Computed values

| Crystal | Space group | System | Theory | Remark | Result |
|---|---|---|---|---|---|
| Li8Hg | I4/mmm, no. 139 | - | DFT (r2SCAN) | - | volume 19.1 Å³/atom |
| NaLaP2S6 | P-31c | - | an estimate of Ce³⁺'s light (PBEsol ΔSCF and a learned potential's force constants, scaled to measurement) | - | estimated energy of Ce³⁺'s 5d-4f emission 2.43 eV |
| K2Sn2S3 | I213 | (110) surface | r2SCAN+rVV10 | - | surface energy 0.31 J/m2 |
| Ba2SrTeO6 | R-3, no. 148 | - | a hybrid's calculation of manganese's light (HSE06 ΔSCF on r2SCAN+U's structure, scaled to measurement) | - | energy of Mn²⁺'s emission 2.385 eV |
| Hg2SiO4 | Fddd, no. 70 | - | DFT (r2SCAN) | - | electronic permittivity 4.09 |
| ScPt2In2 | P-3m1, no. 164 | neutral vacancy on the Sc sublattice, under scandium-rich conditions | DFT (r2SCAN) | - | defect formation energy 3.55 eV |
| In15ReSe16S8 | P1, no. 1 | - | r2SCANh | - | theoretical band gap 1.44 eV |
| Li2CaPt3 | P6/mmm, no. 191 | (20-21) surface | DFT (r2SCAN) | - | work function 3.41 eV |
| LiIr4Al3 | I4/mmm, no. 139 | - | DFT (r2SCAN) | - | density 13.67 g/cm³; energy above competing phases 13 meV/atom; cohesive energy 5.99 eV/atom; states at Fermi level 0.23 per eV per atom |
| Ag16Ge7RuO24 | P1, no. 1 | - | DFT (r2SCAN) | - | shear modulus 15 GPa; Young's modulus 42 GPa |
| cadmium metaarsenate | P-31m, no. 162 | - | DFT (r2SCAN) | - | density 5.97 g/cm³; energy above competing phases -65 meV/atom; cohesive energy 4.06 eV/atom |
| CaCu2Al | P63/mmc | - | DFT (r2SCAN) | - | mean energy of a set of vacancies 1.54 eV |
| ZrCuSi | Pnma, no. 62 | pH: 7 | a Pourbaix diagram (r2SCAN, with tabulated energies of ions and oxides) | - | driving force to decompose in water at pH 7 and 1.23 V 6.39 eV per atom; share of its atoms other than O and H that dissolve or leave as gas at pH 7 and 1.23 V 0.00 %; volume of the solids with oxygen that it turns into at pH 7 and 1.23 V, over its own 1.9 |
| Sm2Ru | Pnma, no. 62 | - | DFT (r2SCAN) | - | shear modulus 19 GPa; Young's modulus 52 GPa |
| In2GeTe | I-42d, no. 122 | - | G0W0 with the Wannier-Mott model (from r2SCAN) | with the binding by the Wannier-Mott model | theoretical optical gap by G0W0 and the Bethe-Salpeter equation 0.44 eV; energy of the lowest direct exciton by G0W0 and the Bethe-Salpeter equation 0.44 eV |
| Mg2GaSbN4 | Pmn21, no. 31 | As in an interstitial position | r2SCAN, against HSE06's band edges | - | defect's donor level, below the conduction-band bottom 0.93 eV; defect's deepest level, from the nearer band edge 1.23 eV |